| compound | space group | system | method | remark | result | experimental value |
|---|---|---|---|---|---|---|
| Y$_{2}$ZnIn | No. 225 | biaxial ε$_{∥}$ = +1%, (110) plane | DFT (PBEsol) | - | volume 24.2 A^3/atom | - |
| TaRh2 | Cmcm | -2.4% biaxial strain in the (010) plane | DFT (PBEsol) | without LO-TO splitting | ω$_{max}$(Γ) 244 cm-1 | - |
| Ta$_{5}$VSn$_{6}$ | No. 12 | - | r2SCAN meta-GGA | - | average bond length from V to its 10 closest atoms 2.851 Å; average bond length from Ta to its 10 closest atoms 2.882 Å | - |
| NbW$_{2}$Mo | No. 216 | - | HISS | - | average electron speed at the Fermi level 9.638 10⁵ m/s; Hill shear modulus 127.0 GPa; E$_{VRH}$ 333.0 GPa; elastic modulus C$_{11}$ 531.6 GPa; elastic modulus C$_{12}$ 175.1 GPa; elastic modulus C$_{44}$ 100.9 GPa | - |
| rhombohedral KNbO$_{3}$ | No. 160 | shear strain of +4.5% between the [11$\bar{2}$0] and [1$\bar{1}$00] directions | r2SCAN meta-GGA | - | minimum optical phonon frequency ω$_{min}$ at the Γ point (imaginary modes negative) 141.4 cm-1; orientationally averaged electronic relative permittivity ε$_{r}$,∞ 4.886; polarization-averaged long-wavelength refractive index 2.210 | unstrained KNbO3 (Amm2): electronic permittivity 4.69, refractive index 2.33 (at 633 nm) |
| K$_{5}$H$_{4}$Br | No. 71 | at the lattice parameters of K$_{5}$H$_{4}$Cl | DFT (PBEsol) | - | minimum optical phonon frequency ω$_{min}$ at the Γ point (imaginary modes negative) -32.16 cm-1; orientationally averaged electronic relative permittivity ε$_{r}$,∞ 2.820; polarization-averaged long-wavelength refractive index 1.679 | - |
| ScAgAlSn | Pmmm | - | LAK | - | volume 20.3 A^3/atom | - |
| Ca$_{2}$MgN$_{2}$ | No. 12 | +1% biaxial (001) strain at constant perpendicular cell length | DFT-LDA | doubtful: the gap is so narrow that the bands may be crossed or inverted | calculated VBM–CBM gap 0.14 eV | - |
| LuScAs$_{2}$O$_{8}$ | No. 119 | shear strain of +1.5% between the [001] and [100] directions | HSE06 hybrid DFT | - | calculated E$_{g}$^dir 5.950 eV | - |
| Ti$_{2}$N | No. 164 | - | AM05 | - | volume 12.1 A^3/atom | Ti2N (I41/amd): volume 12.58 Å³/atom (diffraction) |
| Zr2Ag2GaAl | P-6m2 | - | r2SCAN meta-GGA | - | density ρ 7.418 g/cm^3; nearest-neighbor distance averaged over all atoms 2.754 Å; unit cell dimension a 4.522 Å; lattice parameter c 6.255 Å; ⟨d⟩ from the Ag site to its 11 NNs 2.941 Å | - |
| K$_{3}$Na$_{6}$As$_{2}$P | No. 71 | biaxial ε$_{∥}$ = -3%, (010) plane | r2SCAN meta-GGA | - | minimum optical phonon frequency ω$_{min}$ at the Γ point (imaginary modes negative) 70.45 cm-1 | - |
| Na$_{3}$Ag$_{3}$Sb$_{2}$ | No. 166 | uniaxial strain ε = -1% along [0001] | r2SCAN meta-GGA | without LO-TO splitting | ω$_{max}$(Γ) 220 cm-1 | - |
| NaAlSeS | No. 5 | - | HSE06 hybrid DFT | - | density ρ 2.743 g/cm^3; nearest-neighbor distance averaged over all atoms 2.449 Å; unit cell dimension a 8.590 Å; lattice constant b 9.284 Å; lattice parameter c 6.064 Å; lattice angle β of the conventional cell 126.3 deg | - |
| Mg$_{3}$GaO | No. 221 | - | DFT (PBEsol) | - | intrinsic resistivity at 300 K 12.4 μΩ cm | - |
| InMg$_{5}$ | No. 123 | - | DFT (PBEsol) | - | ρ$_{0λ}$ along c 9.895 10⁻¹⁶ Ω m² | - |
| ordered Mg$_{0.5}$Hg$_{0.25}$Zn$_{0.25}$Te$_{0.25}$Se$_{0.75}$ | No. 25 | - | r2SCAN meta-GGA | doubtful | orientationally averaged effective hole mass (harmonic average) 0.327 m_e | - |
| Ca$_{3}$Al$_{2}$Te$_{6}$ | No. 146 | biaxial ε$_{∥}$ = -3%, (0001) plane | DFT (PBEsol) | without LO-TO splitting | ω$_{max}$(Γ) 336 cm-1 | - |
| KRuF$_{6}$ | No. 149 | - | SevenNet-0 (machine-learned potential) | - | bulk modulus 11 GPa | - |
| Ga$_{2}$Al$_{3}$Se$_{8}$ | No. 12 | - | r2SCAN meta-GGA | without LO-TO splitting | ω$_{max}$(Γ) 331 cm-1 | - |
| D022 TaNi$_{3}$ | No. 139 | - | DFT-LDA | - | calculated VBM–CBM gap 0.00 eV | - |
| Li$_{6}$Cl$_{2}$I$_{3}$Br | No. 1 | - | r2SCAN meta-GGA | - | electron effective mass 0.42 m_e | - |
| Y$_{2}$HfGa$_{5}$ | No. 107 | - | DFT (PBEsol) | without LO-TO splitting | ω$_{max}$(Γ) 241 cm-1 | - |
| ordered Mg$_{0.5}$Cd$_{0.5}$Al$_{2}$O$_{4}$ | No. 216 | - | MACE-MPA-0 (machine-learned potential) | - | bulk modulus 175 GPa | - |
| Nb$_{4}$Rh$_{4}$Ga$_{2}$BiSb | No. 82 | - | HSEsol | - | bulk modulus 188 GPa | - |
| MoIr$_{5}$ | No. 65 | under 8 GPa | GAM | - | DOS near E$_{F}$ (about ±0.2 eV) 0.760 states/eV per atom | - |
| Zr$_{2}$RuSi$_{2}$ | No. 127 | - | DFT (PBEsol) | - | intrinsic resistivity at 300 K 47.5 μΩ cm | - |
| Y$_{6}$InBiO$_{2}$ | No. 225 | +1% axial strain along [110] at fixed cross-section | PET-OMAD-S (machine-learned potential) | - | energy relative to the unstrained structure 0.971 meV atom⁻¹; tension-positive uniaxial stress 1.400 GPa | - |
| ordered ZnSe$_{0.125}$Te$_{0.875}$ | No. 111 | - | DFT (PBEsol) | without LO-TO splitting | ω$_{max}$(Γ) 207 cm-1 | - |
| HgPbS$_{2}$ | No. 115 | - | TPSS | - | volume 31.6 A^3/atom | - |
| InBNAs | No. 38 | - | r²SCAN+D3(BJ) | - | E$_{f}$ -0.20 eV per atom | - |
| W$_{2}$TaAl | No. 131 | - | DFT (PBEsol) | - | intrinsic resistivity at 300 K 53.0 μΩ cm | - |